Calculated properties

## K2Ba5Sb3As [Cmcm]
r²SCAN results
heat of formation: -1.05 eV per atom

## V2O5 [P4/n], temperature: 300
r2SCAN+rVV10 results
lattice thermal conductivity along the c axis at room temperature (BTE, r2SCAN): 2.28 W/(m·K)
experimental value: V2O5 (Pmmn): thermal conductivity = 4.4 W/(m K) (298 K)

## VO2(M1), temperature: 300
Boltzmann equation in r2SCAN+U results
mean relative phonon linewidth at room temperature (BTE, r2SCAN+U): 4.14 %
coherence fraction κC/κL at room temperature (r2SCAN+U, BTE): 18.56 %

## CuHg2GaTe4 [Pmn21]
HSE results
calculated band-gap energy: 0.64 eV

## Li4Cu2Te3 [P-3m1]
r2SCAN+D4 results
heat of formation: -0.73 eV per atom

## ZnBe4Te5 [I-4]
r2SCAN+rVV10 results
mass per unit volume: 5.24 g cm⁻³
signed distance to the hull of all other phases (positive above): 6 meV/atom
cohesive energy per atom: 3.44 eV per atom

## Ti6PtPb [Pm-3]
GGA-PBEsol results
bulk modulus: 142 GPa

## Cs2RbBaBi4O12 [P4/mmm]
r2SCAN+rVV10 results
total magnetic moment per atom: 0.00 μ_B/atom

## KAsP2O7 [P21/c]
r²SCAN results
bulk modulus: 23 GPa

## KBa3Hf2Nb2O12 [P-4m2]
r2SCAN+rVV10, from the Fermi surface results
⟨ħω_p⟩: 2.52 eV

## Lu3Sc2Ge3 [P6_3/mcm]
r²SCAN results
shear modulus of elasticity: 69 GPa
Young modulus: 164 GPa

## LiTaW2ON4 [P-6c2], temperature: 300
r²SCAN results
4-phonon to total scattering rate ratio for heat-carrying modes (phonon BTE, r2SCAN, 300 K): 10.1 %
MFP below which phonons contribute 50% of κ_lat at room temperature (r²SCAN, BTE): 40.1 nm

## Sc3Ni2In3 [P-62m]
r²SCAN results
volume: 18.9 A^3/atom

## Cd2SeS [Pna2_1]
r²SCAN results
LTC in the direction of easiest heat flow at room temperature from the phonon Boltzmann equation at the r2SCAN level: 7.46 W/(m·K)
fraction of bulk lattice thermal conductivity retained at a grain size of 50 nm at room temperature (r2SCAN): 28 %

## Ni2Cr2Ge2O9 [P-3c1], temperature: 300
HSE results
Γ_4ph/Γ_total of heat-carrying modes (300 K, BTE, HSE06): 2.6 %
phonon mean free path at which the normalized cumulative κL reaches 0.5 (BTE with HSE06, T = 300 K): 108.1 nm

## AgSi2P3 [Cmc2_1]
HSEsol results
volume: 19.0 A^3/atom

## Ag3In8Ga [C2]
r2SCAN, for the best-conducting or the mean polarisation results
lowest plasmon energy (best-conducting or mean polarization): 10.91 eV

## Hf3Ta2C5 [Immm]
r²SCAN results
heat of formation: -0.96 eV per atom

## (10-12)-oriented Y4InN3 surface [P6_3/mmc]
r²SCAN results
work function: 2.85 eV

## ZnIn22SnO32 [P-42m], (211) surface
GGA-PBEsol results
remark: perhaps lowered by a distortion
surface formation energy: 0.65 J m⁻²

## dehydroxylated pyrophyllite (Al2Si4O11) [P-1]
Boltzmann equation in r2SCAN+D4 results
ratio of coherence conductivity κc to total lattice thermal conductivity κL at room temperature (BTE with the r2SCAN functional): 7.11 %
average lattice thermal conductivity at room temperature from the Boltzmann transport equation with r2SCAN: 8.02 W/(m·K)
r2SCAN+vdW average phonon linewidth-to-frequency ratio at room temperature: 2.3 %
smallest principal value of the lattice thermal conductivity tensor at room temperature from r²SCAN with van der Waals interactions: 1.42 W/(m·K)
κL anisotropy (max/min) at room temperature from the r²SCAN phonon BTE: 8.91

## K2CdBr2Cl2 [Ama2]
r2SCAN+rVV10 results
total magnetic moment per atom: 0.00 μ_B/atom

## Pd4Be7Si [P-3m1]
r²SCAN results
volume: 10.4 A^3/atom

## CuGa2 [Fm-3m]
r2SCAN+rVV10 results
mass per unit volume: 7.19 g cm⁻³
signed distance to the hull of all other phases (positive above): -20 meV/atom
cohesive energy per atom: 3.50 eV per atom
density of states at the Fermi level: 0.29 per eV per atom

## Nb6Mo3PtIn2 [P42/mmc]
r²SCAN results
calculated band-gap energy: 0.00 eV

## (101)-oriented InBr surface [Cmcm]
r²SCAN results
surface formation energy: 0.11 J m⁻²

## Au3Ga [Cmce]
r²SCAN results
ratio of the second-largest to the largest principal plasma energy: 0.99
solar absorptance of a flat surface: 24 %
visible light transmittance of a film 200 nm thick: 0.00 %
plasmonic quality factor −ε1/ε2 at 555 nm: 0.94
reflectivity at 555 nm: 69 %
difference in %R between polarizations (λ = 555 nm): 3 points

## Hg2SnSe4 [I-4]
r2SCAN+rVV10 results
volume: 28.2 A^3/atom
experimental value: volume = 27.55 Å³/atom (diffraction)

## ZnSi2Se [R3m]
r²SCAN results
clamped-ion permittivity ε∞ computed with the r2SCAN functional: 9.63

## CsRbInSb2 [Cmcm]
r2SCAN+rVV10 results
heat of formation: -0.53 eV per atom

## RaNiO3 [P4mm]
r²SCAN results
total magnetic moment per atom: 0.00 μ_B/atom

## Mo4Te5Se3 [Cm]
r2SCAN+rVV10 results
volume: 24.1 A^3/atom